SrAuAl₂Ge (space group I4mm) by r²SCAN -> atomic volume 21 Å³/atom
A15 V₃Pd (space group Pm3̄n), [111] axis strained uniaxially by +1.5% by PBEsol -> atomic volume 13 Å³/atom; vs experimental value: unstrained V3Pd (Pm-3n): volume 14.07 Å³/atom (diffraction)
C₁₀H₁₄O₄Pt (space group P1̄) by rVV10 -> atomic volume 9 Å³/atom; vs experimental value: volume 9.54 Å³/atom (200 K, diffraction)
Si₂HCl₅ (space group P2₁/c), at a pressure of 1.5 GPa by r²SCAN+D3(BJ)-ATM -> atomic volume 23 Å³/atom
In2SeS (space group R3m) by rev-vdW-DF2 -> atomic volume 28 Å³/atom
Pb4MgS2Se3 (space group R-3m) by HSE06 -> atomic volume 26 Å³/atom
C28H30O2S2 (space group P-1), at 2 GPa by PET-MAD-S 1.6+D3(BJ) (machine-learned potential) -> atomic volume 8 Å³/atom; vs experimental value: C28H30O2S2 (P-1) at ambient pressure: volume 9.95 Å³/atom (293 K, diffraction)
CrFe2Ni5 (space group I4/mmm), -3% biaxial strain in the (001) plane by PBEsol (remark: doubtful) -> atomic volume 10 Å³/atom
CaSiP2O8 (space group C2/c), -1.2% uniaxial strain along [001] by r²SCAN -> atomic volume 11 Å³/atom
Y₃Zn₂Ga (space group P3̄m1) by r²SCAN+SOC -> atomic volume 23 Å³/atom
Mg₂HgZnS₄ (space group Cm) by PET-OMat-S (machine-learned potential) -> atomic volume 23 Å³/atom
PbCdSe₂ (space group P3m1), at a pressure of 8 GPa by PBEsol -> atomic volume 28 Å³/atom
Ba2SnOS3 (space group Immm) by PBEsol -> atomic volume 24 Å³/atom
wurtzite InN (space group P63mc) by PBEsol -> atomic volume 15 Å³/atom; vs experimental value: volume 15.39 Å³/atom (diffraction)
AuAg₄ (space group I4/mmm) by HSE06 -> atomic volume 18 Å³/atom
MoWS₆ (space group P4mm) by PET-OMAD-S (machine-learned potential) -> atomic volume 28 Å³/atom
Al₂SSe₂ (space group I4₁md), at a pressure of 1 GPa by HSE06 -> atomic volume 27 Å³/atom
K₄RuO₄ (space group C2/m) by PBEsol -> atomic volume 19 Å³/atom
SnPb₂Se₃ (space group P3̄m1) by r²SCAN -> atomic volume 29 Å³/atom
CrVZrN₃ (space group P3m1) by SOGGA11 -> atomic volume 10 Å³/atom
CaCoNiSi2 (space group I-4m2) by SevenNet-0 (machine-learned potential) -> atomic volume 15 Å³/atom
CoNi3Pt4 (space group I4/mmm) by SevenNet-l3i5 (machine-learned potential) -> atomic volume 13 Å³/atom
Ba₃In₂O₆ (space group I4/mmm) by PBEsol -> atomic volume 17 Å³/atom; vs experimental value: volume 17.33 Å³/atom (diffraction)
NaAc₂FeO₆ (space group Fm3̄m) by BEEF-vdW (remark: not the ground state) -> atomic volume 13 Å³/atom
HfZrTiSiS₈ (space group I4̄) by r²SCAN -> atomic volume 19 Å³/atom
Li₂PbSnS₂Se₂ (space group P2), (001) plane strained biaxially by +0.75% by r²SCAN -> atomic volume 24 Å³/atom
Mg₃ZnSTe₃ (space group R3m) by PET-OMat-S (machine-learned potential) -> atomic volume 30 Å³/atom
Ba₂CdSeO₆ (space group Fm3̄m) by BEEF-vdW -> atomic volume 14 Å³/atom
Ga₂Al₂N₃P (space group Cm), [001] axis strained uniaxially by +2% by r²SCAN -> atomic volume 13 Å³/atom
chalcopyrite CuInS₂ (space group I4̄2d), at a pressure of 6 GPa by HSE06 -> atomic volume 20 Å³/atom; vs experimental value: CuInS2 (I-42d) at ambient pressure: volume 21.22 Å³/atom (diffraction)
In₅Al₃P₄Sb₄ (space group R3m) by PBEsol -> atomic volume 28 Å³/atom
Na4Ga4As3P (space group P1) by PET-OMAD-S (machine-learned potential) -> atomic volume 23 Å³/atom